monoclinic Sc2GaZr3N6 (C2/m) by PBEsol -> calculated VBM–CBM gap 0.0 eV
tetragonal Ti2PtPd (P4/mmm) by HISS -> calculated VBM–CBM gap 0.0 eV
trigonal Sn2ZrS3Se3 (P3m1), at 2 GPa by optB88-vdW -> calculated VBM–CBM gap 0.4 eV
monoclinic Li3BrICl (Cc), +1.5% biaxial strain in the (100) plane by WC -> calculated VBM–CBM gap 4.3 eV
trigonal MoGeAs (P3212) by HSE06 -> calculated VBM–CBM gap 0.0 eV
monoclinic ordered Cs1.5Rb0.5CuP (Pm) by DD-r2SCANH -> calculated VBM–CBM gap 1.8 eV
LaHS2 (P21/m), -3% uniaxial strain along [100], other dimensions held by HSE06 -> calculated VBM–CBM gap 3.3 eV
wurtzite InAs, +0.8% uniaxial strain along [0001] by HSE06 -> calculated VBM–CBM gap 0.4 eV [observed: InAs (wurtzite, P63mc): band gap = 0.44 eV (nanostructure, 300 K, polarized photocurrent spectroscopy)]
tetragonal YScCuAg (P4mm), on the lattice of YScAuAg by LDA -> calculated VBM–CBM gap 0.0 eV
orthorhombic YPdCdGe2 (F222) by HSE06 -> calculated VBM–CBM gap 0.0 eV
monoclinic LuNbS4 (P2/c) by sX-LDA -> calculated VBM–CBM gap 1.1 eV
chalcopyrite CuBSe2 (I-42d) by HSE06 -> calculated VBM–CBM gap 2.4 eV
tetragonal HfZrSn (I4mm) by HSE06 -> calculated VBM–CBM gap 0.0 eV
trigonal LaInSi2 (P-3m1), -4.5% biaxial strain in the (11-20) plane by PBEsol -> calculated VBM–CBM gap 0.0 eV
orthorhombic CoNiAgIr (Pmm2), +1% uniaxial strain along [010], other dimensions held by vdW-DF-cx -> calculated VBM–CBM gap 0.0 eV
tetragonal ordered Mg0.5Cd0.5GeAs2 (I-4), at 2 GPa by HSE06 -> calculated VBM–CBM gap 1.2 eV